Measurements on Li2MnO3 (C2/m) find an ordered moment of 2.29 μB (for Mn, roughly, at 10 K, by neutron diffraction, on a single crystal). Calculations on monoclinic Li2MnO3 with r2SCAN+rVV10 yield a largest atomic spin magnetic moment of 2.481 μB.

Calculations on ordered Si0.5Ge0.5 [P-3m1] with GGA-PBE yield a volume per atom of 22.1 Å³/atom.

Calculations on Rb2Ag8Te3Se3 [Pmm2] with r²SCAN yield an electronic density of states near the Fermi level (within about 0.4 eV) of 0.352 states/eV per atom.

With GGA-PBEsol, we obtain for GaAl2In2Sb5 [Cm] a harmonic average of the effective mass of holes over crystal directions of 0.064 mₑ and a mixing enthalpy with respect to Imm2 GaAl4Sb5 and Imm2 GaIn4Sb5 of 2.416 meV/atom.

With LDA, we obtain for a two-dimensional (2D) nanosheet of Bi3SbTe6 [Cm] (1 layer) an ionisation energy of 5.49 eV.

Calculations on titanium ditelluride [C2/m] with PBE+D3(BJ) yield an electronic density of states near the Fermi level (within about 0.4 eV) of 0.490 states/eV per atom, a Drude plasma energy ħω_p averaged over directions of 3.466 eV and a direction-averaged resistivity scaling figure of merit (ρ0λ) of 20.65 10⁻¹⁶ Ω m².

As measured, Mg0.5Zn0.5O (alloy) has a band gap of 4.5 eV (film). With PBE0@PBE, we obtain for MgZnO2 [Cm] a calculated max. energy gap near EF of 4.596 eV and a calculated energy of the lowest unoccupied state relative to the highest occupied state of 4.596 eV.

Calculations on ScNbO4 [I-4m2] with GGA-PBEsol (remark: doubtful) yield a harmonic average of the effective mass of holes over crystal directions of 2.070 mₑ.

Calculations on Ba2SrSi6N2O12 [P3] with WC yield an electron effective mass m* of 0.46 mₑ.

Calculations on ordered In0.6Al0.4P(11-20) [R3m] (4.1 Å film) with PET-MAD-S 1.6 (machine-learned potential) yield a surface energy per unit area of 0.64 J/m².

Calculations on delafossite CuYO2(11-20) [R-3m] (7.0 Å film) with r2SCAN+rVV10 yield an ionisation energy of 4.11 eV.

Calculations on a two-dimensional (2D) nanosheet of γ-gallium selenide [R3m] (2 layers) with r2SCAN+D3(BJ) yield a mean nearest-neighbour distance of 2.445 Å, a thickness between the outermost atoms of 12.80 Å and a mean spacing of neighbouring layers of 8.048 Å.

With PET-OMat-S (machine-learned potential), we obtain for a neutral In antisite on the Al site (InAl) in InGaAlP3 [P3m1] (24-atom cell, from the pure elements) a formation energy of 0.80 eV.

With r²SCAN, we obtain for Ni3Te2(0 1 0) [P21/m] (5.6 Å film) a work function Φ of 4.67 eV.

Calculations on NaLiCu2TiSe4 [P-42m] with GGA-PBE yield a formation enthalpy of -0.88 eV per atom.

Calculations on In2AlAs3(0 1 0) [Imm2] (12.6 Å film) with LDA yield an ionisation energy of 5.16 eV.

With GGA-PBE, we obtain for InGa4P4Sb [Cm] a calculated energy of the lowest unoccupied state relative to the highest occupied state of 0.000 eV.

Calculations on Y2Sc2Si3 [P-6m2] with PET-OMat-S (machine-learned potential) yield an elastic stiffness c44 of 23.40 GPa.

Calculations on Ga at the Si position (GaSi) in AlTaCSi [R3m] (1 in 7) with revTPSS (remark: doubtful: it includes the strain energy of another functional's geometry) yield a substitution energy E_sub of 0.01 eV.

With revPBE, we obtain for AuAg [Pmmn] an electronic density of states near the Fermi level (within about 0.2 eV) of 0.292 states/eV per atom.

Calculations on a neutral Hf antisite on the Zr site (HfZr) in ordered Hf0.5Zr0.5O2 [P-4m2] (48-atom cell, from the pure elements) with LDA (remark: doubtful: it includes the strain energy of another functional's geometry) yield a formation energy of 0.04 eV.

With GGA-PBE, we obtain for Re2N(10-10) [P63/mmc] (4.9 Å film) an electronic density of states near the Fermi level (within about 0.2 eV) of 0.542 states/eV per atom.

Calculations on CaMnFeP2(1 0 0) [I-4m2] (3.8 Å film) with GGA-PBEsol (remark: doubtful) yield an electronic density of states near the Fermi level (within about 0.2 eV) of 1.255 states/eV per atom.

Calculations on Ge at the Ga position (GeGa) (site 3 of 4) in Ga4TeSe2S [P3m1] (1 in 16) with PBE+D3(BJ) yield an a-axis length of 3.831 Å, a unit-cell parameter c of 15.96 Å, a doped-site bond distance d_avg, averaged over the 4 nearest neighbours of 2.499 Å and a volume change per atom of -0.242 %.